PBE+D3(BJ) run on S (space group P3_221), substitutional Se dopant, 1-in-27 replacement finished: calculated largest spacing between adjacent energy levels near the Fermi level = 2.248 eV, calculated occupied-unoccupied gap = 2.248 eV [experiment: undoped S (native sulfur, Fddd): band gap 2.6 eV (approximate)]
HSE06 run on GeSiO4 (space group I-4), In replacing Si, (001)-oriented, in-plane biaxial strain of +2.25%, 1 of 4 sites doped finished: calculated largest spacing between adjacent energy levels near the Fermi level = 4.706 eV, calculated occupied-unoccupied gap = 0.563 eV, net spin magnetization integrated over the cell = 1 Bohr magnetons, maximum spin magnetic moment on a single atom = 0.194 Bohr magnetons
HSE06 run on W2S3Se (space group P-3m1) finished: calculated largest spacing between adjacent energy levels near the Fermi level = 1.211 eV, calculated occupied-unoccupied gap = 1.211 eV
PBE run on Ba2ScTaO6 (barium scandium tantalum oxide) (space group Amm2), neutral missing O atom (next to 1 Ta), supercell size: 30 atoms finished: calculated largest spacing between adjacent energy levels near the Fermi level = 1.346 eV, calculated occupied-unoccupied gap = 0.000 eV [experiment: undoped Ba2ScTaO6 (Fm-3m): band gap 4.66 eV (powder, diffuse reflectance)]
HSE06 run on InGaP2 (indium gallium phosphide) (space group Cm), neutral missing Ga atom (site 1 of 3), supercell size: 36 atoms finished: calculated largest spacing between adjacent energy levels near the Fermi level = 0.973 eV, maximum spin magnetic moment on a single atom = 0.296 Bohr magnetons [experiment: undoped InGaP2 (phase not stated): band gap 1.8 eV]
PBE run on Pb2ZrTiO6 (lead zirconium titanium oxide) (space group P4mm), Bi replacing Zr, 1-in-4 replacement finished: calculated largest spacing between adjacent energy levels near the Fermi level = 0.522 eV, calculated occupied-unoccupied gap = 0.300 eV
r2SCAN run on Ga3Sb2P (space group Imm2), Te replacing P, Te doping level: 20% finished: calculated largest spacing between adjacent energy levels near the Fermi level = 0.562 eV, calculated occupied-unoccupied gap = 0.000 eV
HSE06@PBE run on Li2TaNbO6 (lithium tantalum niobium oxide) (space group Amm2), Bi replacing Ta, 1-in-4 replacement (remark: doubtful) finished: calculated largest spacing between adjacent energy levels near the Fermi level = 2.941 eV
HSE06@PBE run on willemite-II Si3N4, Ge replacing N, 1-in-16 replacement finished: calculated largest spacing between adjacent energy levels near the Fermi level = 2.432 eV, calculated occupied-unoccupied gap = 1.083 eV, net spin magnetization integrated over the cell = 1 Bohr magnetons, maximum spin magnetic moment on a single atom = 0.158 Bohr magnetons [experiment: undoped Si3N4 (amorphous): band gap 5.0 eV (approximate value)]
PBE+D4 run on cotunnite-type SrH2 (space group Pnma) finished: calculated largest spacing between adjacent energy levels near the Fermi level = 3.182 eV, calculated occupied-unoccupied gap = 3.182 eV
HSE06 run on CdZnS2 (cadmium zinc sulfide) (space group P3m1), As replacing S (site 1 of 6), As doping level: 5.56% finished: calculated largest spacing between adjacent energy levels near the Fermi level = 2.099 eV, calculated occupied-unoccupied gap = 0.000 eV
HSE06 run on Ga3Te2Se, Sb replacing Te (site 4 of 4) in a sheet, 1-in-12 replacement finished: calculated largest spacing between adjacent energy levels near the Fermi level = 1.883 eV, calculated occupied-unoccupied gap = 0.419 eV, maximum spin magnetic moment on a single atom = 0.196 Bohr magnetons
PBE run on diamond cubic Si (space group Fd-3m), neutral H at an interstitial site, supercell size: 32 atoms finished: calculated largest spacing between adjacent energy levels near the Fermi level = 0.355 eV, calculated occupied-unoccupied gap = 0.000 eV [experiment: undoped Si (adamantine, Fd-3m): band gap 1.12 eV (300 K)]
r2SCAN run on Sn2GeSi (space group R3m), In replacing Sn (next to 1 Ge and 3 Si), 1-in-14 replacement finished: calculated largest spacing between adjacent energy levels near the Fermi level = 0.200 eV, calculated occupied-unoccupied gap = 0.000 eV
PBE run on KBBF (KBe2BO3F2) (space group R32) finished: calculated largest spacing between adjacent energy levels near the Fermi level = 6.037 eV, calculated occupied-unoccupied gap = 6.037 eV [experiment: optical gap 8.43 eV (UV absorption edge)]
r2SCAN run on Na2ZnSe2 (sodium zinc selenide) (space group Ibam), N replacing Se, N doping level: 25% finished: calculated largest spacing between adjacent energy levels near the Fermi level = 0.882 eV, calculated occupied-unoccupied gap = 0.772 eV [experiment: undoped Na2ZnSe2 (Ibam): band gap 2.9 eV (powder, diffuse reflectance)]
PBEsol run on CaH12O6Br2 (space group P321), neutral Br vacancy, 42-atom cell (remark: doubtful: the moment doesn't fit the electron count, so bands are partly filled on this k-mesh) finished: calculated largest spacing between adjacent energy levels near the Fermi level = 3.260 eV, calculated occupied-unoccupied gap = 0.000 eV
PBE run on SnMg4SiO8 (space group F-43m), neutral antisite Si on the Mg sublattice, supercell size: 28 atoms (remark: doubtful: the cell isn't fully relaxed) finished: calculated largest spacing between adjacent energy levels near the Fermi level = 1.550 eV, calculated occupied-unoccupied gap = 0.000 eV
PBE run on Al2O3 (aluminum oxide) (space group R-3), Zn replacing Al (site 1 of 3), 1-in-16 replacement finished: calculated largest spacing between adjacent energy levels near the Fermi level = 5.562 eV, calculated occupied-unoccupied gap = 0.000 eV [experiment: undoped Al2O3 (sapphire, R-3c): band gap 9.0 eV (300 K)]
BLYP+D3 run on BiSb3Se3Te3 (space group Cm), neutral missing Se atom (next to 6 Sb), supercell size: 30 atoms finished: calculated largest spacing between adjacent energy levels near the Fermi level = 0.345 eV, calculated occupied-unoccupied gap = 0.345 eV
HSE03 run on SnSiO4 (space group Cmmm) finished: calculated largest spacing between adjacent energy levels near the Fermi level = 3.740 eV, calculated occupied-unoccupied gap = 3.740 eV
HSE06 run on HfSiC2 (space group R3m), Y replacing Hf, (0001) biaxial strain ε∥ = +2.25% (ordered-cell indexing), 1 of 7 sublattice sites (remark: doubtful) finished: calculated largest spacing between adjacent energy levels near the Fermi level = 1.085 eV, net spin magnetization integrated over the cell = 1 Bohr magnetons
LDA run on GaAl2P3 (gallium aluminum phosphide) (space group P3m1), Ge replacing Ga, Ge doping level: 25% finished: calculated largest spacing between adjacent energy levels near the Fermi level = 1.051 eV, calculated occupied-unoccupied gap = 0.000 eV
PBEsol run on KCl (potassium chloride) (space group Immm), neutral missing Cl atom, biaxially strained by -1% in the (110) plane, cell of 32 atoms finished: calculated largest spacing between adjacent energy levels near the Fermi level = 4.154 eV, calculated occupied-unoccupied gap = 0.314 eV [experiment: undoped KCl (rock salt, Fm-3m): band gap 8.7 eV (mostly low-temperature values)]
LDA run on Sc2InN3 (scandium indium nitride) (space group P-3m1), neutral Li at an interstitial site, supercell size: 48 atoms finished: calculated largest spacing between adjacent energy levels near the Fermi level = 0.618 eV, calculated occupied-unoccupied gap = 0.000 eV
PBE run on PbB2GeO6 (space group R-3), In replacing Pb, 1-in-4 replacement finished: calculated largest spacing between adjacent energy levels near the Fermi level = 1.710 eV, calculated occupied-unoccupied gap = 0.337 eV
HSE06 run on TiO2 (titanium oxide) (space group P6_222) finished: calculated largest spacing between adjacent energy levels near the Fermi level = 5.076 eV, calculated occupied-unoccupied gap = 5.076 eV [experiment: TiO2 (phase not stated): band gap 3.0 eV (298 K)]
HSE06 run on Ge3SiO8 (space group P2), In replacing Ge (site 1 of 3), 1-in-6 replacement finished: calculated largest spacing between adjacent energy levels near the Fermi level = 3.233 eV, calculated occupied-unoccupied gap = 0.609 eV, net spin magnetization integrated over the cell = 1 Bohr magnetons, maximum spin magnetic moment on a single atom = 0.322 Bohr magnetons
PBE+D3 run on MgZnO2 (space group P3m1), neutral Zn-on-Mg antisite, 36-atom cell finished: calculated largest spacing between adjacent energy levels near the Fermi level = 1.850 eV, calculated occupied-unoccupied gap = 1.850 eV [experiment: Mg0.5Zn0.5O (alloy): band gap 4.5 eV (film, metastable solid solution)]
PBEsol run on Mg4SSe2Te (space group Cm), neutral S vacancy, 32-atom cell finished: calculated largest spacing between adjacent energy levels near the Fermi level = 1.777 eV, calculated occupied-unoccupied gap = 1.777 eV
LDA run on RbBr (space group P4/mmm), under +1% of biaxial strain in the (001) plane finished: calculated largest spacing between adjacent energy levels near the Fermi level = 4.016 eV, calculated occupied-unoccupied gap = 4.016 eV [experiment: unstrained RbBr (rock salt, Fm-3m): band gap 7.2 eV (mostly low-temperature values)]
LDA run on Cd6S3Se2Te (space group Cm), neutral S vacancy (site 1 of 3), 36-atom cell finished: calculated largest spacing between adjacent energy levels near the Fermi level = 0.828 eV, calculated occupied-unoccupied gap = 0.828 eV